First-principles data

ordered PdSi0.5Ge0.5 in Pmc21, 1:1 superlattice by PET-OMAD-S (machine-learned potential) => Hill shear modulus 52.87 GPa, Young's modulus E in the Hill approximation 141.6 GPa, maximum phonon frequency at Γ (simulation cell) 344.9 cm-1, Poisson's ratio ν_H in the Hill approximation 0.339, v_L (polycrystal) 5.029 km/s, isotropic aggregate V_S 2.482 km/s
NaAgAu2O2 in Cmme, 1 + 1 superlattice by PBEsol => Hill shear modulus 3.61 GPa, Young's modulus E in the Hill approximation 10.63 GPa, Poisson's ratio ν_H in the Hill approximation 0.472, v_L (polycrystal) 2.809 km/s, isotropic aggregate V_S 0.647 km/s, elastic-constant Debye temperature T_D 84.16 K
SiGeC6 in P-4m2, 1 + 1 superlattice by PET-MAD-S 1.6 (machine-learned potential) => Hill shear modulus 251.4 GPa, Young's modulus E in the Hill approximation 582.3 GPa, c11 601.9 GPa, c12 43.78 GPa, c13 152.9 GPa, c33 678.6 GPa
ordered YTa0.5Nb0.5O4 in P2, 1:1 superlattice by MACE-MPA-0 (machine-learned potential) => Hill shear modulus 61.56 GPa, Young's modulus E in the Hill approximation 160.8 GPa, maximum phonon frequency at Γ (simulation cell) 766.2 cm-1, Poisson's ratio ν_H in the Hill approximation 0.306, v_L (polycrystal) 5.907 km/s, isotropic aggregate V_S 3.124 km/s
ZrSnHf2O8 in Cmmm, 1:1 superlattice by SevenNet-l3i5 (machine-learned potential) => Hill shear modulus 88.78 GPa, Young's modulus E in the Hill approximation 232.1 GPa, Poisson's ratio ν_H in the Hill approximation 0.307, v_L (polycrystal) 6.531 km/s, isotropic aggregate V_S 3.445 km/s, elastic-constant Debye temperature T_D 489.5 K
Sr2SeSO6 in P-1, 2 + 2 superlattice by MACE-MPA-0 (machine-learned potential) => Hill shear modulus 23.14 GPa, Young's modulus E in the Hill approximation 60.49 GPa, Poisson's ratio ν_H in the Hill approximation 0.307, v_L (polycrystal) 4.518 km/s, isotropic aggregate V_S 2.384 km/s, elastic-constant Debye temperature T_D 317.6 K
Rb2Au6P2IBr in P3m1, 1 + 1 superlattice by PBEsol => Hill shear modulus 8.02 GPa, Young's modulus E in the Hill approximation 20.21 GPa, c11 39.49 GPa, c12 16.02 GPa, c13 9.34 GPa, c33 10.43 GPa
In2GaP2Sb in P3m1 by PET-OMat-S (machine-learned potential) => Hill shear modulus 24.11 GPa, Young's modulus E in the Hill approximation 62.05 GPa, c11 77.52 GPa, c12 31.07 GPa, c13 29.05 GPa, c33 106.9 GPa
ordered Rb0.5K0.5Cl in P4/mmm, 2:2 superlattice by RPBE => Hill shear modulus 5.90 GPa, Young's modulus E in the Hill approximation 15.68 GPa, Poisson's ratio ν_H in the Hill approximation 0.329, v_L (polycrystal) 3.059 km/s, isotropic aggregate V_S 1.546 km/s, elastic-constant Debye temperature T_D 161.1 K [expt.: Rb0.5K0.5Cl (alloy, rock salt, Fm-3m): shear modulus 8.34 GPa (300 K, Hill average from single-crystal constants, resonance), Poisson's ratio 0.288 (300 K, Hill average from single-crystal constants, resonance), longitudinal speed of sound 3.393 km/s (300 K, Hill average from single-crystal constants, resonance), transverse speed of sound 1.851 km/s (300 K, Hill average from single-crystal constants, resonance), Debye temperature 191 K (300 K, from elastic constants, Hill average from single-crystal constants, resonance)]
Ti2TaVMo2 in Pmma, 2 + 2 superlattice by PET-OMAD-S (machine-learned potential) => Hill shear modulus 51.70 GPa, Young's modulus E in the Hill approximation 140.9 GPa, Poisson's ratio ν_H in the Hill approximation 0.363, v_L (polycrystal) 5.162 km/s, isotropic aggregate V_S 2.396 km/s, elastic-constant Debye temperature T_D 319.0 K
CaLaBi in Cmm2, 2:2 superlattice by PET-OMAD-S (machine-learned potential) => Hill shear modulus 12.63 GPa, Young's modulus E in the Hill approximation 34.10 GPa
Pd4SnPbGe2 in Pm, 1:1 superlattice by PET-OMat-S (machine-learned potential) => Hill shear modulus 33.50 GPa, Young's modulus E in the Hill approximation 90.64 GPa, maximum phonon frequency at Γ (simulation cell) 210.9 cm-1, Poisson's ratio ν_H in the Hill approximation 0.353, v_L (polycrystal) 3.852 km/s, isotropic aggregate V_S 1.837 km/s
ordered Ba0.5Sr0.5Te0.25Se0.75 in P4mm, 2:2 superlattice by PET-OMat-S (machine-learned potential) => Hill shear modulus 21.49 GPa, Young's modulus E in the Hill approximation 53.48 GPa, Poisson's ratio ν_H in the Hill approximation 0.244, v_L (polycrystal) 3.696 km/s, isotropic aggregate V_S 2.150 km/s, elastic-constant Debye temperature T_D 214.4 K
W6ReMo in P2/m, 1:1 superlattice by PET-OMAD-S (machine-learned potential) => Hill shear modulus 112.0 GPa, Young's modulus E in the Hill approximation 298.8 GPa
PdPtSi2 in Pmn21, 2:2 superlattice by MACE-MPA-0 (machine-learned potential) => Hill shear modulus 65.41 GPa, Young's modulus E in the Hill approximation 173.4 GPa, Poisson's ratio ν_H in the Hill approximation 0.326, v_L (polycrystal) 5.053 km/s, isotropic aggregate V_S 2.569 km/s, elastic-constant Debye temperature T_D 347.7 K
ordered CsNaTe0.5S0.5 in P4mm, 1:1 superlattice by PET-MAD-S 1.6 (machine-learned potential) => Hill shear modulus 10.16 GPa, Young's modulus E in the Hill approximation 25.75 GPa, maximum phonon frequency at Γ (simulation cell) 204.5 cm-1, Poisson's ratio ν_H in the Hill approximation 0.267, v_L (polycrystal) 2.921 km/s, isotropic aggregate V_S 1.646 km/s
W2TiRuIr4 in Pmm2, 1:1 superlattice by PET-MAD-S 1.6 (machine-learned potential) => Hill shear modulus 120.6 GPa, Young's modulus E in the Hill approximation 313.0 GPa, Poisson's ratio ν_H in the Hill approximation 0.298, v_L (polycrystal) 4.803 km/s, isotropic aggregate V_S 2.577 km/s, elastic-constant Debye temperature T_D 349.8 K
SnPbP2 in P2/c, 2 + 2 superlattice by MACE-MPA-0 (machine-learned potential) => Hill shear modulus 9.73 GPa, Young's modulus E in the Hill approximation 26.89 GPa, Poisson's ratio ν_H in the Hill approximation 0.381, v_L (polycrystal) 2.907 km/s, isotropic aggregate V_S 1.274 km/s, elastic-constant Debye temperature T_D 143.0 K
NbW2CrAsP in Pm, 2:2 superlattice by PET-OMat-S (machine-learned potential) => Hill shear modulus 111.8 GPa, Young's modulus E in the Hill approximation 275.9 GPa
TaNbCN in P-6m2, 2:2 superlattice by PET-MAD-S 1.6 (machine-learned potential) => Hill shear modulus 136.8 GPa, Young's modulus E in the Hill approximation 348.5 GPa, c11 470.8 GPa, c12 130.4 GPa, c13 124.0 GPa, c33 623.3 GPa
CoPdPtNi2 in Pm, 1:1 superlattice by PET-OMat-S (machine-learned potential) => Hill shear modulus 84.87 GPa, Young's modulus E in the Hill approximation 222.3 GPa, Poisson's ratio ν_H in the Hill approximation 0.310, v_L (polycrystal) 5.011 km/s, isotropic aggregate V_S 2.630 km/s, elastic-constant Debye temperature T_D 373.1 K
InSb by PBE (remark: doubtful) => Hill shear modulus 18.60 GPa, Young's modulus E in the Hill approximation 47.74 GPa, c11 53.32 GPa, c12 28.34 GPa, c44 24.30 GPa, Poisson's ratio ν_H in the Hill approximation 0.283 [expt.: shear modulus 23 GPa (isotropic average), Young's modulus 61.9 GPa (zincblende, isotropic polycrystal average), C11 64.7 GPa (single crystal, 298 K), C12 36.49 GPa (single crystal, 298 K), C44 30.2 GPa (single crystal, 300 K), Poisson's ratio 0.298 (isotropic average of measured elastic constants)]
BeBrCl in Ima2, 1:1 superlattice by PBE+D3(BJ) => Hill shear modulus 7.07 GPa, Young's modulus E in the Hill approximation 17.42 GPa, Poisson's ratio ν_H in the Hill approximation 0.232
ordered GaP0.25As0.25Sb0.5 in Cm by PET-OMat-S (machine-learned potential) => Hill shear modulus 32.10 GPa, Young's modulus E in the Hill approximation 80.05 GPa, Poisson's ratio ν_H in the Hill approximation 0.247, Vickers hardness predicted by an empirical model 4.847 GPa, v_L (polycrystal) 4.375 km/s, isotropic aggregate V_S 2.536 km/s